DFT results

PBE run on cubic barium disilicide (space group P4₁32), zinc dopant on a silicon site (Zn_{Si}), substituted fraction x = 1/16 finished: substitution energy = 0.05 eV
HSEsol run on tin carbide (SnC) (space group P6₃mc) finished: calculated band gap = 1.77 eV
PBE run on SnMgTiTe4, neutral Ti vacancy in a sheet, 28-atom cell finished: height between the outermost atoms = 11.01 Å, mean outward shift of the defect site's first shell of neighbours = 0.007 Å, largest shift of a host atom = 0.474 Å
PBE run on Ga₃PAsSb (010) (space group Cm), 8.2 Å thick finished: electron affinity = 3.90 eV
rev-vdW-DF2 run on CdTeMoO₆ (space group P4̄2₁m) finished: calculated smallest direct gap = 3.161 eV; vs lab value: band gap = 3.59 eV (tetragonal)
PBE run on Al₂Ti₄CN (112̄0) (space group P3̄m1), 4.5 Å thick finished: mean distance to the nearest neighbour = 2.198 Å, distance between the film's outermost nuclei = 2.964 Å, shortest distance between two atoms = 1.943 Å
PBEsol run on Mo₂W₃ (010) (space group Fmmm), 8.9 Å thick finished: mean distance to the nearest neighbour = 2.661 Å, distance between the film's outermost nuclei = 6.536 Å, shortest distance between two atoms = 2.657 Å
r²SCAN run on NiTiO3 (space group R3c) (remark: not the ground state) finished: highest zone-centre vibration of the computed cell = 766.2 cm⁻¹, largest spin moment on one atom = 1.623 μB; vs lab value: NiTiO3 (R-3): ordered moment = 2.25 μB (powder, for Ni, neutron diffraction)
MACE-MPA-0 (machine-learned potential) run on orthorhombic perovskite magnesium metagermanate finished: volume = 9.5 Å³/atom; vs lab value: MgGeO3 (C2/c): volume = 10.88 Å³/atom (293 K, diffraction)
PBEsol run on SnAlLi₂Sr₂ (space group P6₃mc) finished: calculated band gap = 0.00 eV
PET-OMat-S (machine-learned potential) run on InSc₄N₅ (space group R3̄m), neutral scandium vacancy defect (Vac_{Sc}) (site 2 of 2), 30-atom cell, μi = μi(pure element) finished: formation energy = 9.10 eV
r²SCAN run on silver(III) oxide (Ag₂O₃) (space group Fdd2) finished: calculated smallest direct gap = 0.886 eV
HSE06@PBE run on In₄N₃Cl₃ (space group Cm) finished: calculated smallest direct gap = 0.571 eV
PBE run on VCu₂KSe₄ (space group Ama2), cobalt dopant on a copper site (Co_{Cu}) (site 2 of 2), doped with 25% cobalt finished: lattice constant a = 7.762 Å, lattice constant b = 18.85 Å, lattice constant c = 5.588 Å, mean distance from the doped site to its 4 nearest neighbours = 2.354 Å, change in volume per atom = -0.677 %
HSE06 run on Mo₂WSe₆ (space group Cm) finished: calculated widest gap near the Fermi level = 1.289 eV, calculated gap between filled and empty levels = 1.289 eV
MACE-MPA-0 (machine-learned potential) run on GeSiO₄ (space group C222₁) finished: volume = 15.7 Å³/atom
PBE+rVV10L run on RuZrN₂ (112̄0) (space group R3̄m), 10.0 Å thick (remark: doubtful: it includes the strain energy of another functional's geometry) finished: surface energy = 3.08 J/m2
LDA run on yttrium nitride (YN) (space group Fm3̄m), (001) face, 12.1 Å thick finished: surface energy = 1.24 J/m2
r²SCAN run on IrAg₂Mn₉N₃ (space group P3̄m1) finished: calculated band gap = 0.00 eV
PBE+D3(BJ) run on ReMoSe₄ (space group C2/m), two-dimensional crystal, 1L finished: cleavage energy = 0.59 J/m2
PET-MAD-S 1.6 (machine-learned potential) run on TaTiSi₄ (space group C2), scandium dopant on a titanium site (Sc_{Ti}), substituted fraction x = 1/5 finished: substitution energy = 0.25 eV
PBE run on IrMn₃ (101̄0) (space group P6₃/mmc), 13.4 Å thick (remark: doubtful) finished: work function = 4.83 eV
LDA run on chalcopyrite silver gallium sulfide (110) (space group I4̄2d), 4.0 Å thick finished: calculated band gap = 2.44 eV; vs lab value: bulk AgGaS2 (I-42d): band gap = 2.75 eV (298 K)
HSE06@PBE run on Ge₂SiN₄ (010) (space group P2₁/m), 6.0 Å thick finished: calculated smallest direct gap = 2.688 eV
LDA run on L21-AlNi₂Ti (110), 6.3 Å thick (remark: doubtful: it includes the strain energy of another functional's geometry) finished: surface energy = 2.13 J/m2
PBE+D3(BJ) run on SbVC₂ (space group R3m), two-dimensional crystal, number of layers: 3 (remark: doubtful) finished: electron affinity = 5.59 eV
r²SCAN run on dicobalt carbide (Co₂C) (space group Pnnm), (100) face, 4.3 Å thick finished: density of states within about 0.2 eV of the Fermi level = 0.435 states/eV per atom, spin polarisation near the Fermi level = -48.97 %, largest spin moment on one atom = 1.295 μB
PBE0 run on ZnCdMg₂Te₄ (space group Cm), neutral tellurium vacancy defect (Vac_{Te}) (next to 1 Cd, 2 Mg and 1 Zn), 32-atom supercell finished: calculated widest gap near the Fermi level = 2.949 eV, calculated gap between filled and empty levels = 2.949 eV
PBEsol run on α-AuTi3 (space group Pm-3m), (111) surface, 13.9 Å film finished: work function = 4.36 eV
PBE run on magnesium germanium phosphide (MgGeP₂) (space group Pna2₁), (010) face, 16.3 Å thick finished: surface energy = 0.59 J/m2
PBE run on CuCrS2 (space group R3m), Cl substituting for S (6-fold site), 1 in 14 finished: mean distance from the doped site to its 6 nearest neighbours = 2.819 Å, change in volume per atom = 1.379 %
PBE+D3(BJ) run on AsSbSTe₂, two-dimensional crystal, biaxial strain ε∥ = +1.5% (remark: doubtful) finished: ionization energy = 6.10 eV